First-principles data

Hf5Si3B (P63/mcm)
functional: PBEsol
bulk modulus B: 159 GPa

ScIr(BO3)2 (R-3)
functional: r2SCAN, at 300 K with vibrations
equilibrium volume at 300 K (r2SCAN + phonons): 9.72 Å³ per atom

Y4AsS3 (I4/mmm)
functional: r2SCAN
bulk modulus B: 94 GPa

Ga7GeO12 (R-3)
functional: r2SCAN
elastic shear modulus: 68 GPa
tensile modulus: 184 GPa

CuScTe2 (P3m1), temperature: 900, bands: hse06, carriers: electrons, doping: 19
functional: perturbation theory (r2SCAN)
electronic relative permittivity ε_el provided to AMSET: 13.6

YCoN(001) (P42/mmc)
functional: r2SCAN
E_surf: 1.90 J m⁻²

VF2 (Pmn21)
functional: r2SCAN+U
mean atomic volume: 12.7 Å³ per atom
observed: VF2 (P42/mnm): volume = 12.44 Å³/atom (diffraction)

CaLa(O2)2F (Cm)
functional: HSE06
remark: with a line 68% as strong at 931 cm⁻¹
wavenumber of the most intense Raman band calculated with HSE06: 998 cm^-1

La3BiO2Se(11-20) (R3m)
functional: r2SCAN+rVV10
IP: 3.34 eV

LaInW2O8 (I-4)
functional: r2SCAN
mean atomic volume: 15.2 Å³ per atom

MgFe2As2(10-1) (P2/c)
functional: r2SCAN
E_surf: 0.69 J m⁻²

cubic TiAl3(111)
functional: r2SCAN
electron work function: 4.42 eV